compound  symmetry  system  theory  remark  highest phonon wavenumber at q = 0 (without LO–TO splitting) [1/cm]  experiment
tetragonal HfO2  -  -  revPBE  without LO-TO splitting  639  HfO2 (P21/c): highest zone-centre phonon 773 cm⁻¹ (Raman scattering)
ZrN  P63/mmc  -4.5% biaxial strain in the (0001) plane  PET-OMat-S (machine-learned potential)  without LO-TO splitting  647  -
Nb2 O5  No. 55  ε = +1% along [010], all other strain components zero  PBEsol  without LO-TO splitting  977  unstrained Nb2 O5 (H, P2/m): highest zone-centre phonon 995 cm⁻¹ (298 K)
Lu2AlN3  P-3m1  at 3 GPa  PBE  without LO-TO splitting  641  -
Cd2 Zr1  No. 139  +3% isotropic strain within the (001) plane  PET-OMAD-S (machine-learned potential)  without LO-TO splitting  158  -
O2 Si1  No. 179  -  PBEsol  without LO-TO splitting  1239  O2 Si1 (P42/mnm): highest zone-centre phonon 966.2 cm⁻¹ (Raman)
Al3 Co2  No. 166  -  PET-OMat-S (machine-learned potential)  without LO-TO splitting  362  -
ordered Hg0.5Zn0.5S  No. 160  +2% isotropic strain within the (0001) plane  LDA  without LO-TO splitting  334  -
Ba1 K2 S2  No. 164  -  PBE+D3(BJ)  without LO-TO splitting  203  -
GaAlP2  P-4m2  -  LDA  without LO-TO splitting  441  -
ordered MoS0.5Se1.5  -  atomically thin sheet, +1.5% in-plane biaxial strain  Stillinger-Weber (force field)  without LO-TO splitting  468  -
S2 Se1 Te3 Zn6  No. 157  +1.6% isotropic strain within the (0001) plane  Stillinger-Weber (force field)  without LO-TO splitting  401  -
Hg2AsBr  R3m  -  LDA  without LO-TO splitting  199  -
Cr2Br5  C2/c  -  PBE  without LO-TO splitting  251  -
O4 Si1 Ti1  No. 51  -  MACE-MPA-0 (machine-learned potential)  without LO-TO splitting  1117  -
Al3 As5 Ga3 Sb1  No. 156  +2% equibiaxial strain in (0001), other strain components zero  PET-OMat-S (machine-learned potential)  without LO-TO splitting  352  -
marcasite FeS2  Pnnm  +2% biaxial strain in the (001) plane  PBE  without LO-TO splitting  429  unstrained FeS2 (Pnnm): highest zone-centre phonon 455 cm⁻¹ (Raman scattering)
O1 Pb1  -  atomically thin sheet, +1% in-plane biaxial strain  PBE  without LO-TO splitting  451  -
Co6 Cu1 Fe5 Pt2  No. 99  -  EAM (force field)  without LO-TO splitting  294  -
Co1 Rh1 Ru1  No. 107  -  PET-OMat-S (machine-learned potential)  without LO-TO splitting  252  -
α-GeTe  -  +1.6% isotropic strain within the (0001) plane  PBEsol  without LO-TO splitting  114  unstrained GeTe (rhombohedral, R3m): highest zone-centre phonon 140 cm⁻¹ (A1 mode, Raman)
Ni1 Pt1 Ru6 Si4  No. 6  -  PET-OMat-S (machine-learned potential)  without LO-TO splitting  371  -
Ge1 Mg1 O3 Zn1  No. 156  keeping the MgCdZnO3 lattice  SevenNet-0 (machine-learned potential)  without LO-TO splitting  550  -
Al4 Pt1 Ti3  No. 6  -  PET-OMAD-S (machine-learned potential)  without LO-TO splitting  374  -
rutile SnO2  -  +2.4% isotropic strain within the (110) plane  rigid-ion Morse (force field)  without LO-TO splitting  824  unstrained SnO2 (rutile, P42/mnm): highest zone-centre phonon 782 cm⁻¹ (single crystal, B2g)
Ge2 Hf1 Nb1 O6  No. 123  -  MACE-MPA-0 (machine-learned potential)  without LO-TO splitting  737  -
MgZn2HgSe4  Pmm2  -  PBE+D3(BJ)  without LO-TO splitting  325  -
Ga2 Ge1 Mg1 N4  No. 82  -0.75% isotropic strain within the (001) plane  PBEsol  without LO-TO splitting  702  -
Ga2AsBi  P-4m2  -  AM05  without LO-TO splitting  226  -
beta-Y2Si2O7  -  -  MACE-MPA-0 (machine-learned potential)  without LO-TO splitting  1030  -
ordered TiSi0.5Ge0.5  No. 187  -2.4% isotropic strain within the (0001) plane  optB88-vdW  without LO-TO splitting  400  -
perovskite CsCdF3  -  -1% [110] uniaxial strain  PET-MAD-S 1.6+D3(BJ) (machine-learned potential)  without LO-TO splitting  399  -